Simulation summary

Compound	Symmetry	Case	Theory	Remark	Theoretical min. direct gap [eV]	experimental value
ordered Si₀.₅Ge₀.₅	P3m1, no. 156	-	HSEsol	-	1.460	-
ordered Ga₀.₅Al₀.₅N	P3m1, no. 156	uniaxially strained by +2% along [0001], zero transverse strain	GW (G0W0@PBE)	-	3.886	-
gold lead sulfide (Au₂PbS₃)	Cc, no. 9	+0.5% [010] uniaxial strain	HSE06@PBE	-	0.832	-
lithium copper silver oxide (LiCuAg₆O₄)	C2, no. 5	-	LDA+U	doubtful: the cell's symmetry or starting geometry may have kept it from a lower structure	0.432	-
2H-tungsten(IV) selenide	P6₃/mmc, no. 194	-4.5% equibiaxial strain in (0001), other strain components zero	PBE+D3(BJ)	-	1.382	unstrained WSe2 (2H, P63/mmc): smallest direct gap 1.73 eV
CaPb₂TeO₆	Fm3̄m, no. 225	-	PBE	-	2.476	-
calcium scandium germanide (CaSc₂Ge₂)	P4mm, no. 99	-	HSE06	-	1.076	-
lead zinc sulfide (PbZnS₂)	R3̄m, no. 166	-	r²SCAN+rVV10	-	0.280	-
CaH₁₂O₆Br₂	P321, no. 150	-	LAK	-	4.463	-
La2ScAlO6	R-3	-	PBE	-	4.423	-
diarsenic trisulfide	P1̄, no. 2	uniaxially strained by -2.25% along [100], zero transverse strain	HSE06@PBE	-	2.595	unstrained As2S3 (phase not stated): smallest direct gap 2.8 eV (single crystal, absorption)
strontium zirconium tin oxide (Sr₂ZrSnO₆)	Amm2, no. 38	-	PBE0@PBE	-	5.117	-
tin monocarbide	F4̄3m, no. 216	at the lattice parameters of TiC	MS2	-	1.714	-
ordered Hg₀.₁₂₅Mg₀.₈₇₅S₀.₇₅Te₀.₂₅	P3m1, no. 156	-	PBEsol	-	0.400	-
ordered InGa₀.₅Al₀.₅O₃	P6̄m2, no. 187	-1.5% (112̄0) biaxial strain	HSE06@PBE	-	3.594	-
wurtzite gallium(III) arsenide	P6₃mc, no. 186	-	PBE	-	0.495	GaAs (F-43m): band gap 1.43 eV (bulk)
InTe	P63/mmc	-3.6% biaxial strain in the (0001) plane	HSE06	-	1.546	InTe (P63/mmc): band gap 2.1 eV (film, 1 layer, scanning tunnelling spectroscopy)
zinc-blende BP	F-43m	+2.4% biaxial strain in the (110) plane	GW (G0W0@PBE)	-	3.793	BP (F-43m): smallest direct gap 4.25 eV (film, photo- and electroreflectance)
hafnium tin oxide (HfSn₃O₈)	Pmmm, no. 47	+4.5% (010) biaxial strain	GLLB-SC	-	2.950	-
HAlO2	Pmn21	at 5 GPa	HSE06@PBE	-	7.890	-
h-scandium mononitride	-	from an initial WZ structure	PBE0	-	3.058	ScN (rock-salt, Fm-3m): smallest direct gap 2.1 eV
KLaZr2O6	Amm2	-	WC	-	3.266	-
ordered Mg₀.₂Zn₀.₈Te	R3m, no. 160	-	HSE06	-	2.400	-
indium aluminum nitride (In₂AlN₃)	P3m1, no. 156	+2% (0001) biaxial strain	AM05	-	0.378	-